DFT results

DFT-PBEsol predicts that EuMg2Sb2 in P-3m1 has a net magnetic moment of 1.4 μB per atom. As measured, EuMg2Sb2 (P-3m1) has a saturation moment per atom of 1.4 μB (trigonal CaAl2Si2-type, single crystal, in a saturating field, 1.8 K, isothermal magnetization up to 5.5 T).
DFT-r2SCAN gives LaAu₂Ge₂ in I4/mmm, no. 139 a cohesive energy of 4.34 eV per atom.
DFT-r2SCAN predicts that CsBiGeS₄ in P2₁/c, no. 14 has a formation energy of -0.8 eV per atom.
DFT-HSE06 predicts that Ag₇PbP₃S₁₂ in P2₁/c, no. 14 (on the r2SCAN structure) (remark: it relaxed far from the starting structure) has a calculated least direct gap of 2.66 eV.
r2SCAN+rVV10 gives lawrencite (ferrous chloride) a formation energy of -1.1 eV per atom. Measurements on it find a formation enthalpy of -341.79 kJ/mol, or -1.1808 eV/atom (298.15 K).
HSEsol predicts that Dy-211 (BaDy₂CuO₅) has a lattice constant a of 12.027 Å, a lattice constant b of 5.596 Å and a lattice constant c of 7.065 Å. Experimentally, it has a = 12.206, b = 5.673, c = 7.136 Å (diffraction, on the paper's own axes).
DFT-r2SCAN predicts that GdFe3(BO3)4 in R32 has an isotropic shear modulus of 56.9 GPa, an isotropic Young's modulus of 155 GPa, an isotropic Poisson's ratio of 0.357, an elastic constant C11 of 332 GPa, an elastic constant C12 of 189 GPa and an elastic constant C13 of 110 GPa.
r2SCAN+D3 predicts that zinc-blende cadmium telluride (remark: of the electrons alone, at long wavelengths) has a refractive index of 2.74 and a birefringence of 0.000. Experimentally, CdTe (F-43m) has a refractive index of 2.6 (at 10000 nm).